Crystal, Space group, Case, measured, Method, Remark, Result
Sr2HgGe, Fm-3m, -, -, DFT-LDA, -, heat of formation -0.65 eV per atom
Pb3CdS4, R-3m, -, -, r²SCAN, -, lowest ω_opt(Γ) (< 0 if imaginary) 37.76 cm-1
calcium dioxide, Cmcm, -, -, GGA-PBEsol, -, mean atomic volume 13.9 Å^3/atom
Ti5NbC3N3, P3m1, -, -, AM05, -, calculated energy band gap 0.00 eV
ordered Cs0.75Rb1.25S, Pm, -, -, r²SCAN, doubtful, harmonic mean of the directional hole effective masses 2.872 m₀
Rb2ZnSnTe4, I-42m, -, -, GGA-PBEsol, -, average electron effective mass 0.30 m₀
TiRhNiCu, Pmmm, -, -, OFR2, -, DOS within ~0.2 eV of E_F 0.272 states/eV per atom; mean magnitude of the group velocity on the Fermi surface 2.976 10⁵ m/s
PtAgIn6, P-6m2, -, -, MS0, -, DOS within ~0.2 eV of E_F 0.431 states/eV per atom
TlHSnF6, P1, -, -, GGA-PBEsol, without LO-TO splitting, maximum zone-center phonon frequency (no LO-TO splitting) 1595 cm-1
YAgSeS, P3m1, -, -, r²SCAN, -, lowest ω_opt(Γ) (< 0 if imaginary) 12.06 cm-1; direction-averaged optical dielectric constant 6.622; long-wavelength index of refraction (isotropic average) 2.573; n_e − n_o -0.012
rock-salt CsF, Fm-3m, "+1.6% uniaxial strain along [001], other dimensions held", -, r²SCAN, -, harmonic mean of the directional hole effective masses 1.987 m₀; E_strain 0.671 meV per atom; uniaxial stress σ (positive in tension) 0.748 GPa
InAl2N3, P-3m1, at a pressure of 1.5 GPa, -, r²SCAN, -, mean atomic volume 9.6 Å^3/atom
ordered In0.75Ga0.25Te, R3m, -, -, MACE-MPA-0+D3(BJ) (machine-learned potential), -, heat of formation -0.28 eV per atom
Na2BeGeSe3S, P1, "+1.5% biaxial strain parallel to (001), zero out-of-plane strain", -, r²SCAN, -, static relative permittivity 9.8
ordered Sb2Se2Te0.5S0.5, P2/m, biaxially strained by -1.5% in the (001) plane, -, rev-vdW-DF2, -, lowest ω_opt(Γ) (< 0 if imaginary) 22.09 cm-1
Tl2Pb2S3, C2/m, "+2% biaxial strain parallel to (001), zero out-of-plane strain", -, r2SCAN+rVV10, without LO-TO splitting, maximum zone-center phonon frequency (no LO-TO splitting) 248 cm-1
Zr3Al3Si2C4, P-3m1, -, -, GGA-PBEsol, -, heat of formation -0.28 eV per atom
cadmium silicon diphosphide chalcopyrite, -, -, -, GGA-PBEsol, -, mean atomic volume 21.0 Å^3/atom
RbLiSnCl6, P312, -, -, r²SCAN, -, heat of formation -1.64 eV per atom
CdHgZn2Te4, P3m1, -, -, TASK, -, average electron effective mass 0.11 m₀
AgAlSnTe2S2, C2, -, -, r2SCAN+rVV10, doubtful: it includes the strain energy of another functional's geometry, "E_mix (ref. AgAlSnTe4 and AgAlSnS4, both I-4) 20.75 meV per atom"
ordered Hf0.5Ti0.5SiC2, P3m1, -, -, DD-PBE0, -, calculated energy band gap 1.50 eV
open-framework elemental silicon (Si24), Cmcm, biaxially strained by +0.5% in the (010) plane, "unstrained Si (Fd-3m): volume = 20.02 Å³/atom (300 K, diffraction)", DFT-LDA, -, mean atomic volume 21.3 Å^3/atom
CdHg6Te7, R3m, -, -, PBEsol0, -, calculated minimum vertical band gap 0.520 eV